DFT results

Task: estimate the PBE result for monoclinic ZrO$_{2}$ (space group P2$_{1}$/c) (-4.5% biaxial strain parallel to (001), zero out-of-plane strain).
Answer: calculated VBM–CBM gap 3.86 eV
In experiments on unstrained ZrO2 (P21/c), the band gap is 5.5 eV.

Q: What does r2SCAN give for ordered Sc$_{0.5}$In$_{0.5}$N (space group Cm)?
A: The harmonic average of the effective mass of holes over crystal directions is 0.656 mₑ.

Q: What does LDA give for CuO (space group P4/nmm)?
A: The near-Fermi-level density of states (DOS, window half-width ≈ 0.2 eV) is 0.493 states/eV per atom and the mean Fermi velocity ⟨v$_{F}$⟩ is 4.766 10⁵ m/s.

Q: What does PBEsol give for fcc Ir?
A: The compression modulus is 387 GPa.
In the lab, Ir (Fm-3m) shows a bulk modulus of 370.37 GPa (cubic, 298 K).

Task: estimate the PBEsol result for NbV$_{2}$N$_{3}$ (space group P-6) (ε$_{biax}$ = +0.75% in the (0001) plane).
Answer: volume per atom 10.0 A^3/atom

Task: estimate the vdW-DF2 result for L10 PtFe (space group P4/mmm) (pressurized to 20 GPa).
Answer: near-Fermi-level density of states (DOS, window half-width ≈ 0.2 eV) 0.580 states/eV per atom, mean Fermi velocity ⟨v$_{F}$⟩ 5.549 10⁵ m/s, DOS spin polarization near E$_{F}$ -36.09 % and max. atomic spin moment m$_{s}$ 2.831 Bohr magnetons
In the lab, PtFe (P4/mmm) shows an ordered moment of 2.8 μB (for Fe, by neutron diffraction, on a bulk sample).

Task: estimate the PBE result for Al$_{2}$YLaO$_{6}$ (space group Pm).
Answer: first-shell ⟨d⟩ at the Al site 2.057 Å

Task: estimate the PBE+D3(BJ) result for ordered GeS$_{1.75}$Se$_{0.25}$ (space group P3m1) (+3% biaxial strain parallel to (0001), zero out-of-plane strain) (remark: doubtful: the gap is so narrow that the bands may be crossed or inverted).
Answer: calculated minimum direct energy gap 0.626 eV

Task: estimate the PET-OMat-S (machine-learned potential) result for Mo$_{2}$NbN$_{3}$ (space group P-6m2) (ε$_{biax}$ = +1% in the (10-10) plane).
Answer: volume per atom 10.5 A^3/atom

Task: estimate the PBEsol result for Ni$_{2}$GeO$_{4}$ (space group Fd-3m) (ε$_{biax}$ = +1.5% in the (001) plane).
Answer: harmonic average of the effective mass of holes over crystal directions 1.609 mₑ, max. atomic spin moment m$_{s}$ 1.540 Bohr magnetons, total energy per atom referenced to zero strain 3.807 meV per atom and average in-plane stress (σ$_{xx}$ + σ$_{yy}$)/2 (tensile > 0) 4.209 GPa
When unstrained Ni2GeO4 (cubic, Fd-3m) is measured, the ordered moment is 2.2 μB (for Ni, 4.2 K).

Task: estimate the PBEsol result for rock-salt TiC (space group Fm-3m).
Answer: D$_{calc}$ 5.025 g/cm³, average nearest-neighbor distance 2.147 Å, lattice parameter a 4.293 Å and ⟨d⟩ from the Ti site to its 6 NNs 2.147 Å
When TiC (Fm-3m) is measured, the density is 4.94 g/cm³ (fcc) and a = 4.329 Å (face-centred cubic).

Task: estimate the PBEsol result for TaVO$_{4}$ (space group I4$_{1}$md).
Answer: formation energy -2.70 eV/atom

Q: What does PBE+D3(BJ) give for PbSiS4 (space group P-4m2, no. 115)?
A: The volume per atom is 23.4 A^3/atom.

Task: estimate the LDA result for a 2D form of BiSb$_{3}$S$_{6}$ (strained -0.8% along both in-plane axes).
Answer: ionization potential (IP) 5.94 eV

Task: estimate the MACE-MPA-0 (machine-learned potential) result for Pd3Bi2CuSn2 (space group Pmm2) (remark: without LO-TO splitting).
Answer: highest Γ-point phonon frequency 181 cm-1

Task: estimate the PBEsol result for KO3Br (space group R3m) (+4.5% shear strain between [0001] and [11-20]).
Answer: calculated VBM–CBM gap 3.47 eV